DFT results

Formula; Symmetry; System; experiment; Functional; Result
V4Zr4Ge3Si; Pm; -; -; r²SCAN; mean atomic volume 16.9 Å³/atom
calcia; P63/mmc; -; CaO (Fm-3m): volume = 13.91 Å³/atom (diffraction); r²SCAN; mean atomic volume 16.4 Å³/atom
MgCuP; P-62m; -; -; PBEsol; "density 4.58 g cm⁻³; energy relative to the most stable decomposition products 9 meV per atom; DOS at the Fermi level 0.03 per eV per atom"
Pd13Tl3; Amm2; (111) surface; -; r²SCAN; ΔE_ads of undissociated H2O at the r²SCAN level -0.42 eV